Calculated properties

Formula	Symmetry	System	Method	Remark	Formation energy [eV atom⁻¹]	measured
NbWS4	-	sheet	PET-OMAD-S (machine-learned potential)	-	-1.02	-
V3Cr3Si2	R32	-	DFT-r2SCAN	-	-0.38	-
Cu2Sb2Se5	P-3m1	-	PET-MAD-S 1.6 (machine-learned potential)	doubtful: it includes the strain energy of another functional's geometry	-0.17	-
Zn2MgO3	Cmc21	-	DFT (LDA)	-	-2.01	-
Cd3SeS2	Cmc21	-	DFT-PBEsol	-	-0.61	-
TaCu3SeS3	R3m	-	DFT-PBEsol	-	-0.60	-
InGaSe2	P-3m1	sheet, 1 layer	PBE+D3(BJ)	-	-0.43	-
Ba2TiRuO6	P4/mmm	-	DFT-PBEsol	-	-2.60	-
InGa2Bi3	P3m1	-	DFT-r2SCAN	doubtful: it includes the strain energy of another functional's geometry	-0.01	-
In3PAs2	Imm2	-	SCAN	doubtful: it includes the strain energy of another functional's geometry	-0.32	-
Al2Ga2InAsP4	Cm	-	WC	doubtful: it includes the strain energy of another functional's geometry	-0.41	-
MgCd2Zn2HgO6	Cm	-	SevenNet-l3i5 (machine-learned potential)	-	-1.25	-
δ-hafnium(III) nitride	-	-	PET-OMat-S (machine-learned potential)	-	-1.81	formation enthalpy = -1.913 eV/atom (cubic)
Al7P3Sb4	C2	-	PET-OMat-S (machine-learned potential)	-	-0.32	-
ThCr2Si2-type BaRh2As2	I4/mmm	-	PET-MAD-S 1.6 (machine-learned potential)	-	-0.95	-
CdSn2O3	Cm	-	DFT-PBEsol	doubtful: it includes the strain energy of another functional's geometry	-1.22	-
GeSi2C2Sn	Cm	-	PET-OMAD-S (machine-learned potential)	-	0.29	-
Bi4Sb2Te9	C2/m	-	r2SCAN+rVV10	doubtful: it includes the strain energy of another functional's geometry	-0.22	-
TaLuLaAsO8	Cm	-	DFT-r2SCAN	doubtful: it includes the strain energy of another functional's geometry	-2.94	-
CrWNb2N2	P4mm	-	DFT-r2SCAN	-	-0.84	-
orthorhombic lanthanum orthoborate	-	-	SevenNet-l3i5 (machine-learned potential)	-	-3.11	-
HfTiO4	C2/m	-	WC	doubtful: it includes the strain energy of another functional's geometry	-3.32	HfTiO4 (orthorhombic alpha-PbO2 type, disordered, Pbcn): formation enthalpy = -2034 kJ/mol (powder, 298 K, oxide-melt solution calorimetry with tabulated oxide enthalpies)
ilmenite magnesium titanium trioxide	-	-	DFT (LDA)	-	-3.25	formation enthalpy = -1573 kJ/mol (geikielite, rhombohedral, 298 K)
Al3NP2	Pm	-	DFT-PBEsol	-	-0.69	-
In3AlSb3As	R3m	-	DFT-PBEsol	-	-0.10	-
Pt3Se4Te2	P3m1	sheet, 1 layer	PBE+D3(BJ)	-	-0.30	-
Zn2PBr	R3m	2D sheet, 1 monolayer	rVV10	doubtful: it includes the strain energy of another functional's geometry	-0.43	-
VGe2Sb	R3m	-	DFT-PBEsol	-	0.16	-
ZB gallium monoarsenide	-	-	DFT-r2SCAN	-	-0.46	formation enthalpy = -17 kcal/mol (298 K)
Pd4GeSi	P-6	-	r2SCAN+rVV10	doubtful: it includes the strain energy of another functional's geometry	-0.63	-
AuCuAl2	P21/m	-	PET-MAD-S 1.6 (machine-learned potential)	-	-0.22	-
PtRu3	Imm2	-	DFT-PBEsol	-	0.05	-